Computed values

We ran PBE on Zr2O2TeS in P21 and found that its K0 is 113 GPa.
We ran revPBE on a neutral cadmium self-interstitial in zinc-blende cadmium oxide (O-rich limit, 32-atom supercell) (remark: doubtful: it includes the strain energy of another functional's geometry) and found that its energy of formation is 4.77 eV.
We ran PBEsol on CoCuAl in F-43m and found that its calculated band gap is 0.00 eV.
We ran PBE+D3(BJ) on a sheet of ordered WSe1.5Te0.5 in C2/m (1-layer slab) and found that its average distance from each atom to its closest neighbor is 2.569 Å, its thickness between the outermost atoms is 3.585 Å, its lattice parameter a is 3.342 Å and its b-axis length is 5.775 Å.
We ran rSCAN on a neutral aluminum monovacancy (site 2 of 2) in GaAl2N3 in P3m1 (24-atom supercell) and found that its net spin magnetization integrated over the cell is 3 μB and its maximum atom-resolved spin moment is 0.266 μB.
When substitutional gallium on the magnesium site (4-fold site) in inverse spinel magnesium orthostannate in Imma (site fraction 1/8) is calculated with PBE, the lattice parameter a is 6.152 Å, the b-axis length is 6.302 Å, the c-axis length is 8.709 Å, the average distance from the impurity site to the 4 nearest atoms is 1.952 Å and the relative variation of the volume per atom is 1.043 %.
When a neutral As vacancy (site 5 of 7) in Ga3B4As7 in Cm (42-atom cell) is calculated with PBEsol, the mean outward relaxation of the nearest neighbours around the defect is -0.372 Å and the maximum host-atom displacement Δr_max is 0.526 Å.
We ran r²SCAN on Sr substituting for Y (10-fold site) in Y4As2S3 in P-6m2 (1 in 12) (remark: doubtful: it includes the strain energy of another functional's geometry) and found that its ΔE_sub is 1.14 eV.
We ran PBE0@PBE on a (100) slab of ordered Si0.5Ge0.5 in I-4m2 (H-terminated 7.8 Å slab) and found that its calculated direct gap Eg,dir is 2.462 eV.
When Hg4Te3S in P-43m is calculated with LDA, the ω_max(Γ) of the simulation cell is 231.6 cm⁻¹ and the energy of mixing ΔE_mix (reference states: HgTe and HgS, both in space group F-43m) is 23.29 meV per atom.
We ran LDA on a (11-20) slab of lanthanum yttrium oxide in P3m1 (thickness t = 5.7 Å) and found that its surface energy γ is 1.48 J/m2.
We ran PBEsol on a (010) slab of monoclinic cobalt monogermanide in C2/m (thickness t = 9.3 Å) and found that its average distance from each atom to its closest neighbor is 2.338 Å, its slab thickness between the outermost nuclei is 7.460 Å and its shortest interatomic distance is 2.295 Å.
We ran PET-OMAD-S+D3(BJ) (machine-learned potential) on a sheet of ordered Bi2Se0.5S2.5 in Pm (2 ML) and found that its energy of cleavage is 0.58 J/m2.
When a sheet of Sc3Sb2AsSe3Te6 is calculated with PBE, the heat of formation is -0.72 eV/atom.
When a (010) slab of ordered Ga0.8Al0.2As in Cm (thickness t = 8.0 Å) is calculated with LDA, the average distance from each atom to its closest neighbor is 2.422 Å, the slab thickness between the outermost nuclei is 6.503 Å and the shortest interatomic distance is 2.409 Å.
We ran PBEsol on a (110) slab of thorium silicate in I41/amd (thickness t = 10.1 Å) and found that its electron affinity is 2.82 eV.
When a neutral nitrogen self-interstitial in Ga2NAs in P-4m2 (32-atom supercell) is calculated with LDA (remark: doubtful: the moment doesn't fit the electron count, so bands are partly filled on this k-mesh), the net spin magnetization integrated over the cell is 0.827 μB and the maximum atom-resolved spin moment is 0.110 μB.
When Ta substituting for Zr in ZrCuSiAs in P4/nmm (1 in 8) is calculated with PBE, the ΔE_sub is 1.57 eV.
When a (110) slab of AgCu3O2 in Cmce (thickness t = 4.4 Å) is calculated with PBEsol+U+D3 (remark: doubtful: the cells may differ in a second way, such as a distortion that only some of them made, so their differences needn't come from the stated change), the ionization potential is 5.49 eV.
When Zn3Tl3AlGa2O12 in Cm is calculated with WC, the electron band mass is 0.14 mₑ.
When a (100) slab of In3As2Sb in I-4m2 (thickness t = 8.8 Å) is calculated with PBEsol, the ionization potential is 4.69 eV.
We ran SevenNet-0 (machine-learned potential) on gamma-silicon nitride in Fd-3m and found that its average volume per atom is 8.4 A^3/atom. In experiments on Si3N4 (P63/m), the volume is 10.39 Å³/atom (200 K, diffraction).
We ran LDA on a (100) slab of TiSnO4 in Cmmm (thickness t = 10.0 Å) (remark: doubtful: it includes the strain energy of another functional's geometry) and found that its surface energy γ is 1.37 J/m2.
We ran PBE+U on a (010) slab of ordered Hf0.5Ti0.5O2 in P21212 (thickness t = 10.1 Å) (remark: doubtful: it includes the strain energy of another functional's geometry) and found that its surface energy γ is 1.32 J/m2.